DFT results

With PBEsol+DMFT, we obtain for CoLuSi (P4/nmm, no. 129) a maximum dynamically screened moment of a d shell in the paramagnetic state of 0.151 μB, a largest unscreened (instantaneous) d-shell local moment of 1.383 μB and a quasi-particle mass in units of the bare band mass of 1.138.
With vdW-DF, we obtain for Cu2AgTa (Fm-3m, no. 225) a volume of 15.3 A^3/atom.
Calculations on ordered AlAs0.2Sb0.8 (R3m, no. 160) with HSE yield a calculated band gap of 1.06 eV.
Calculations on InB3Sb2As2 (Amm2, no. 38) (-4.5% (001) biaxial strain, out-of-plane dimension fixed) with r²SCAN yield a min. optical phonon freq. at Γ (imag. as negative) of 17.95 cm^-1.
Calculations on ordered Sc0.25Al0.75N (P3m1, no. 156) (-3% (0001) biaxial strain, out-of-plane dimension fixed) with GGA-PBEsol yield a calculated band gap of 2.93 eV.
With rev-vdW-DF2, we obtain for ordered MoS1.75Se0.25 (Cm, no. 8) a directionally averaged hole effective mass (harmonic mean) of 0.778 m_e.
With PET-OMAD-S (machine-learned potential), we obtain for AgVSi2 (P4/mmm, no. 123) (remark: without LO-TO splitting) a highest Γ-point phonon frequency of 355 cm^-1.
With GGA-PBEsol, we obtain for Al3TaTi2 (Cmmm, no. 65) a speed of sound (longitudinal, polycrystalline) of 6.202 km s⁻¹, a vt (polycrystal) of 3.547 km s⁻¹ and a θD^el of 466.6 K.
With HISS, we obtain for Tl4AsBi3 (P-43m, no. 215) a bulk modulus of 38 GPa.
Calculations on KCsH2I4 (I422, no. 97) with MS2 (remark: doubtful: it includes the strain energy of another functional's geometry) yield a formation energy of -0.87 eV atom⁻¹.
With PET-OMAD-S (machine-learned potential), we obtain for MgCa2NAs (P4/mmm, no. 123) (remark: without LO-TO splitting) a highest Γ-point phonon frequency of 570 cm^-1.
Calculations on AlGa3PAs3 (Pmm2, no. 25) ((001) biaxial strain, ε = +1%) with mBEEF (remark: doubtful: the cell may not be fully relaxed) yield a volume of 22.7 A^3/atom.
Calculations on Mg4PtCu (I422) with TM yield a volume of 17.8 A^3/atom.
Calculations on Pt2ScYMg (I-4m2, no. 119) with r²SCAN yield a formation energy of -1.03 eV atom⁻¹.
Calculations on MoNb2Ta (Immm, no. 71) with r²SCAN yield a mean density of states in a window of roughly ±0.2 eV centred on EF of 0.911 states/eV per atom, an average Fermi velocity of 4.837 10⁵ m/s, an intraband plasma frequency ωp (isotropic average) of 6.725 eV and a directionally averaged resistivity–mean free path product of 6.814 10⁻¹⁶ Ω m².
In the lab, unstrained TeO3 (R-3c) shows a volume of 11.27 Å³/atom (diffraction). Calculations on TeO3 (R-3c) (-1.6% uniaxial strain along [0001]) with GGA-PBEsol yield a volume of 11.8 A^3/atom.